DFT results

CdIr2Te4 (Fd-3m) by r2SCAN → B0 81 GPa
Cd2In3GaGe2N8 (P1) by r2SCAN → shear modulus 70 GPa, elastic modulus 184 GPa
Li4CrV3O8 (R-3m) by r²SCAN+U → largest atom-resolved magnetic moment 2.39 μB, μ0M 0.00 T, FM stabilisation energy against the most favourable competing order -43 meV per magnetic atom
Nb3Ge (niobium-germanium) (P4_2/n) by r2SCAN → ΔEf -0.38 eV atom⁻¹
WRe8C (P3m1) by r2SCAN → shear modulus 183 GPa, elastic modulus 473 GPa
NiZn2 (Pnma) by r²SCAN, at 300 K with vibrations → mean atomic volume at T = 300 K (r²SCAN, lattice vibrations included) 12.46 Å³ per atom
Na2CaMg3Al2S8 (P1) by r²SCANh → ΔEf -1.62 eV atom⁻¹
GeSiSe4 (I-4) by r²SCAN+rVV10 → ΔEf -0.40 eV atom⁻¹
InSn2SbO8 (Immm) by r2SCAN → ΔEf -1.77 eV atom⁻¹
titanium dioxide-OI (Pbca) by HSE06+D3 → ΔEf -3.15 eV atom⁻¹ [observed: formation enthalpy -941.8 kJ/mol, or -3.254 eV/atom (brookite, 298 K)]
LiCdBSe3 (Cc) by r²SCAN+rVV10 → net magnetic moment μ 0.00 μB/atom
Si2O3Br2 (R3), temperature: 300 by Boltzmann equation in the hybrid HSE06 → HSE06 lattice thermal conductivity κ_lat at 300 K, averaged over x, y and z 0.98 W m⁻¹ K⁻¹, lattice contribution to the thermal conductivity at 300 K, minimized over direction (Boltzmann equation, HSE06 hybrid functional) 0.83 W m⁻¹ K⁻¹, κL anisotropy (max/min) at 300 K from the HSE06 phonon BTE 1.27, avg. phonon linewidth/frequency (300 K, BTE, HSE06) 3.13 %, coherence fraction κC/κL at 300 K (HSE06, BTE) 21.93 %
(11-20)-oriented Fe7Co2 surface (P-3m1) by r2SCAN → WF 4.90 eV
Mg2Sb2Te5 (P-3m1) by r2SCAN → V/N 30.9 Å³ per atom
MgIn2Te4 (magnesium indium telluride) (I-4) by r²SCAN+rVV10 with the gap of HSE06, with independent particles → imaginary refractive index k of the film at 248 nm 1.92, optical constant n of the film at a wavelength of 248 nm 2.81
RaZnCl2F2 (Cmc2_1) by r2SCAN → B0 44 GPa
KLiHfO3 (Cmcm) by r²SCANh → optical permittivity ε_opt 2.98, frequency of the softest optical mode at the Brillouin-zone center 55 cm⁻¹, highest Γ-point phonon frequency including LO–TO splitting 796 cm⁻¹
RbAuO2 (Pmmm) by r2SCAN → net magnetic moment μ 0.00 μB/atom
Na5NiO4 (Pbca) by r2SCAN → V/N 14.0 Å³ per atom [observed: volume 13.64 Å³/atom (diffraction)]
Ag4Zn (I4/m) by r²SCAN, at 300 K with vibrations → mean atomic volume at T = 300 K (r²SCAN, lattice vibrations included) 16.99 Å³ per atom
MgRhIn2 (Fm-3m) by r²SCAN, for the best-conducting or the mean polarisation (remark: above a zero of ε1 at 1.97 eV that is too damped to count) → lowest plasmon excitation energy (polarization-averaged or polarized along the best-conducting direction) 11.92 eV
Ba3Y4O9 (R3) by r2SCAN → net magnetic moment μ 0.00 μB/atom
BaAg (P6_3/mmc) by r²SCAN+rVV10 → net magnetic moment μ 0.00 μB/atom
ZnSc8Hf3Zr4N16 (R-3m) by r2SCAN → calculated band gap Eg 0.00 eV